First-principles data

Formula  Space group  System  Functional  Volume [Å³ per atom]  experiment
hexagonal molybdenum monophosphide  -  -  GGA-PBEsol  14  volume = 14.35 Å³/atom (diffraction)
Ge1 Si1 W1  P3_212, no. 153  -  GGA-PBEsol  14  -
Ge1 La4 Ru4 Si3  I4mm, no. 107  at 1.5 GPa  r²SCAN  21  -
Au2 In1 Sb2 Sn1  R3m, no. 160  -  optB88-vdW  26  -
B8 Hf1 V3  P6/mmm, no. 191  -  r2SCAN+D3(BJ)  8  -
SiO2  P21/c  -2.4% biaxial strain in the (001) plane  r2SCAN+D3(BJ)-ATM  13  unstrained SiO2 (P3121): volume = 12.58 Å³/atom (diffraction)
SrLaPd6Au4  Immm  -  WC  19  -
Ag4 Hf1 Mg1  Cmmm, no. 65  at 3 GPa  r2SCAN+SOC  17  -
InGa3P4  P3m1  -2.4% biaxial strain in the (10-10) plane  GGA-PBEsol  21  -
C2 P1 Sn1 Ta4  P-6m2, no. 187  -  LAK  15  -
monoclinic zirconium(IV) oxide  -  at 5 GPa  WC  11  ZrO2 (P21/c) at ambient pressure: volume = 11.73 Å³/atom (298 K, diffraction)
Li2 P1 Rb1 Se4  I-42m, no. 121  -  r2SCAN+D4  26  -